Crystal & Space group & System & Method & Remark & Result & experimental value \\
\hline
tetragonal CaCuSi3 & I4mm, No. 107 & - & r2SCAN & - & intrinsic resistivity at 300 K 15 micro-ohm cm & - \\
orthorhombic VRuO4 & Cmmm, No. 65 & constrained to the TaRuO4 lattice & PBEsol & - & magnetic moment 0.0 Bohr magnetons per atom & - \\
tetragonal InPO4 & I-4, No. 82 & - & SevenNet-0 (machine-learned potential) & - & bulk elastic modulus 18 GPa & InPO4 (Cmcm): bulk modulus 97 GPa (powder, synchrotron XRD in a diamond anvil cell) \\
La4Pt2Si5Ge & Fmm2 & - & HSE06 & - & volume 22 Å^3/atom & - \\
RuSn2 & I4/mcm & - & TM & - & calculated band-gap energy 0.0 eV & - \\
cubic Cu3Ge & Pm-3m, No. 221 & - & PBEsol & - & density of electronic states g(E) within roughly 0.2 eV on either side of the Fermi level 0.311 states/eV per atom; avg. Fermi velocity vF 9.808 10⁵ m/s; ħω_p (directional average) 8.332 eV; directionally averaged resistivity–mean free path product 7.327 10⁻¹⁶ Ω m² & - \\
Hf2Se & P63/mmc & - & optB88-vdW & - & lowest Γ-point phonon frequency excluding acoustic modes (imaginary reported as negative) 67.64 1/cm & - \\
Pd3Pt5 & Amm2 & - & r2SCAN-L & - & density of electronic states g(E) within roughly 0.4 eV on either side of the Fermi level 1.746 states/eV per atom & - \\
cubic Rb2PbCl6 & Fm-3m, No. 225 & - & PBEsol & - & calculated band-gap energy 1.2 eV & - \\
CdSc2Ag & P4/mmm & - & MS2 & - & density of electronic states g(E) within roughly 0.2 eV on either side of the Fermi level 0.757 states/eV per atom; avg. Fermi velocity vF 3.609 10⁵ m/s & - \\
KRbO2 & Imm2 & - & mBJ & - & calculated smallest valence-to-conduction band gap at the same k-point 5.309 eV & - \\
hexagonal MgSn5 & P-62m, No. 189 & under uniaxial strain of +1.5% in the [0001] direction & optB88-vdW & - & density of electronic states g(E) within roughly 0.2 eV on either side of the Fermi level 0.536 states/eV per atom; applied uniaxial stress (σ > 0 for tension) 0.698 GPa & - \\
monoclinic Au4AgIn & C2/m, No. 12 & under uniaxial strain of +0.8% in the [001] direction & PBEsol & - & density of electronic states g(E) within roughly 0.2 eV on either side of the Fermi level 0.323 states/eV per atom; total energy per atom referenced to zero strain 0.101 meV/atom; applied uniaxial stress (σ > 0 for tension) 0.143 GPa & - \\
Ti4IrCu3 & P4mm & - & PBEsol & - & bulk elastic modulus 161 GPa & - \\
rhombohedral Ga4AlPAs4 & R3m, No. 160 & - & HSE06 & - & ΔHf -0.5 eV/atom & - \\
hexagonal V3Mo3Ge2Si & P-62m, No. 189 & constrained to the Ti3Mo3Ge2Si lattice & PBEsol & - & density of electronic states g(E) within roughly 0.2 eV on either side of the Fermi level 0.603 states/eV per atom & - \\
tetragonal MgHgPb2P4 & I-4, No. 82 & - & PET-OMAD-S (machine-learned potential) & - & lowest Γ-point phonon frequency excluding acoustic modes (imaginary reported as negative) 42.25 1/cm; average κL at room temperature 3.606 W/mK; lattice thermal conductivity perpendicular to the c axis at room temperature 3.704 W/mK; lattice thermal conductivity κL along c at room temperature 3.409 W/mK; lattice thermal conductivity (κxx + κyy + κzz)/3 at room temperature with one isotope per element 3.635 W/mK & - \\
tetragonal W3Ge4 & I4/mmm, No. 139 & - & PBEsol & - & volume 15 Å^3/atom & - \\
trigonal Pt3Au2Cu & P-3m1, No. 164 & under uniaxial strain of -0.5% in the [1-100] direction & r2SCAN & - & lowest Γ-point phonon frequency excluding acoustic modes (imaginary reported as negative) 26.75 1/cm & - \\
orthorhombic PtGe2 & Pnnm, No. 58 & under uniaxial strain of +2.4% in the [001] direction & HSE12 & - & volume 18 Å^3/atom & unstrained PtGe2 (Pnnm): volume 17.39 Å³/atom (diffraction) \\
rhombohedral BiGaF6 & R-3, No. 148 & - & PET-MAD-S 1.6 (machine-learned potential) & without LO-TO splitting & highest Γ-point phonon frequency 567 1/cm & - \\
rhombohedral Rb3Ag3Sb2 & R-3m, No. 166 & - & PBEsol & - & volume 32 Å^3/atom & - \\
trigonal KIrTe2 & P-3m1, No. 164 & - & PBEsol & - & calculated band-gap energy 0.8 eV & - \\
Rb2GeAs2 & Ibam & - & r2SCAN & - & ΔHf -0.5 eV/atom & - \\